With GGA-PBEsol, we obtain for LiMgIrSn in F-43m a lowest optical phonon at the zone centre (negative if imaginary) of 135.6 cm⁻¹, an electron-phonon coupling constant λ of 0.376 and an electrons' mean free path at 300 K of 10.36 nm.
Calculations on Hg2MgZn3S6 in Cm ([001], [010] shear strain component = +2.25%) with GGA-PBEsol yield a lowest optical phonon at the zone centre (negative if imaginary) of 20.00 cm⁻¹.
Calculations on In3AlP2As2 in Amm2 with optPBE-vdW yield a lowest optical phonon at the zone centre (negative if imaginary) of 45.15 cm⁻¹.
Calculations on TiTe3 (titanium tritelluride) in P2_1/m with r²SCAN+D3(BJ) yield a lowest optical phonon at the zone centre (negative if imaginary) of 34.01 cm⁻¹.
Calculations on TaNb2V2Mo in Cmmm with GGA-PBEsol yield a lowest optical phonon at the zone centre (negative if imaginary) of 48.83 cm⁻¹.
Calculations on 2H-ScCuO2 (under uniaxial strain of -3% in the [1-100] direction, other dimensions fixed) with r²SCAN+D3(BJ)-ATM yield a lowest optical phonon at the zone centre (negative if imaginary) of 45.47 cm⁻¹, a mean electronic relative permittivity of 5.606 and a long-wavelength refractive index (mean over directions) of 2.368.
With EAM (force field), we obtain for Ti4Fe in I4/m a lowest optical phonon at the zone centre (negative if imaginary) of 140.0 cm⁻¹.
Calculations on PdAuSn in I4mm with HSE06 yield a lowest optical phonon at the zone centre (negative if imaginary) of 88.97 cm⁻¹.
Calculations on Ga3AlAs2Sb2 in R3m (under uniaxial strain of +2% in the [1-100] direction, other dimensions fixed) with GGA-PBEsol yield a lowest optical phonon at the zone centre (negative if imaginary) of 38.81 cm⁻¹.
Calculations on Rb4Na2PAs in P-6m2 (at the lattice parameters of K4Na2PAs) with PET-MAD-S 1.6 (machine-learned potential) yield a lowest optical phonon at the zone centre (negative if imaginary) of 56.00 cm⁻¹.
Calculations on ThCr2Si2-type SrCo2Si2 in I4/mmm (-1% biaxial strain in the (001) plane) with r²SCAN yield a lowest optical phonon at the zone centre (negative if imaginary) of 154.1 cm⁻¹.
With GGA-PBEsol, we obtain for TiSi2-type RuAl2 (biaxially strained by -0.5% in the (100) plane) a lowest optical phonon at the zone centre (negative if imaginary) of 131.9 cm⁻¹.
With PET-OMat-S (machine-learned potential), we obtain for Ca4Ni in Pm-3m a lowest optical phonon at the zone centre (negative if imaginary) of 75.84 cm⁻¹.
With GGA-PBEsol, we obtain for CaO3 in Aea2 ((001) biaxial strain, ε∥ = +1.5%, ε⊥ = 0) a lowest optical phonon at the zone centre (negative if imaginary) of 88.77 cm⁻¹, a mean electronic relative permittivity of 3.238 and a long-wavelength refractive index (mean over directions) of 1.800.
Calculations on CsRbCaCl4 in I4mm (-1.2% biaxial strain in the (001) plane) with r²SCAN yield a lowest optical phonon at the zone centre (negative if imaginary) of 32.54 cm⁻¹, a mean electronic relative permittivity of 2.439, a long-wavelength refractive index (mean over directions) of 1.562 and a birefringence (extraordinary less ordinary index) of -0.002.
Calculations on K2LiSb in F-43m with MACE-MPA-0 (machine-learned potential) yield a lowest optical phonon at the zone centre (negative if imaginary) of 99.18 cm⁻¹.
With MACE-MPA-0 (machine-learned potential), we obtain for Ti2VSi2 in P4/mbm (+1% uniaxial strain along [110], other dimensions held) a lowest optical phonon at the zone centre (negative if imaginary) of 121.6 cm⁻¹.
Calculations on wulfenite (lead molybdate) (9 GPa) with r²SCAN yield a lowest optical phonon at the zone centre (negative if imaginary) of 68.32 cm⁻¹, a mean lattice thermal conductivity at 300 K of 3.045 W/(m K), a lattice thermal conductivity across the c axis at 300 K of 3.239 W/(m K), a lattice thermal conductivity along the c axis at 300 K of 2.657 W/(m K) and a mean lattice thermal conductivity at 300 K with a single isotope of each element of 3.053 W/(m K). As measured, PbMoO4 (I41/a) at ambient pressure has a thermal conductivity of 1.5 W/(m K) (295 K, quoted from Pinnow et al.) and a thermal conductivity of 1.5 W/(m K) (along c). As measured, PbMoO4 (scheelite, I41/a) at ambient pressure has a thermal conductivity of 1.5 W/(m K) (single crystal, 298 K).
With GGA-PBEsol, we obtain for SrMg2Au in Cmcm a lowest optical phonon at the zone centre (negative if imaginary) of 52.56 cm⁻¹.
With r²SCAN, we obtain for La2Mn2O3Se2 in I4/mmm a lowest optical phonon at the zone centre (negative if imaginary) of 59.65 cm⁻¹.
Calculations on InGa4PAs4 in R3m with r²SCAN yield a lowest optical phonon at the zone centre (negative if imaginary) of 40.45 cm⁻¹.
Calculations on MgAl2TiO6 in R3 (under uniaxial strain of -3.6% in the [0001] direction, other dimensions fixed) with r²SCAN yield a lowest optical phonon at the zone centre (negative if imaginary) of 268.9 cm⁻¹.
With GFN1-xTB (tight binding), we obtain for AlGa2PAs2 in I-4m2 a lowest optical phonon at the zone centre (negative if imaginary) of 60.89 cm⁻¹.
With GGA-PBEsol, we obtain for CsSnGaF6 in P1 (under uniaxial strain of -3.6% in the [001] direction, other dimensions fixed) a lowest optical phonon at the zone centre (negative if imaginary) of 43.48 cm⁻¹.